Computed values

Within r2SCAN, the (001) surface of BaGaAlO4 (C2) is found to have a surface energy of 1.07 J/m2. BaZrTeO6 (P-31c) was studied in r2SCAN, where its formation energy equals -2.53 eV/atom. Within r2SCAN, GdCu4In (F-43m) is found to have a net magnetic moment of 0.00 μB/atom. The (021̄) face of Y₉U₅O₂₈ (yttrium uranium oxide) (P1̄, #2) was studied in r2SCAN, where its surface energy equals 0.83 J/m2. Nb₂Se (niobium selenide) (C2/m, #12) was studied in PBEsol, where its volume equals 18.2 Å³/atom. When it is measured, the volume is 18.51 Å³/atom (diffraction). CdMg₂Se₂S (Cmc2₁, #36) was studied in HSE06, where its calculated band gap equals 3.11 eV. ZrRhSb (F-43m) was studied in HSE06, where its volume equals 20.5 Å³/atom. perovskite PdLaO₃ was studied in r2SCAN, where its spread of the superconducting gap over the Fermi surface in r2SCAN equals 56 %, its coherence length without defects in r2SCAN equals 30 nm, its London penetration depth without defects in r2SCAN equals 83 nm, its product of λ and the phonons' mean square energy in r2SCAN equals 765 meV², its logarithmic mean energy of the phonons that couple in r2SCAN equals 14.3 meV and its thermodynamic critical field at 0 K equals 100 mT.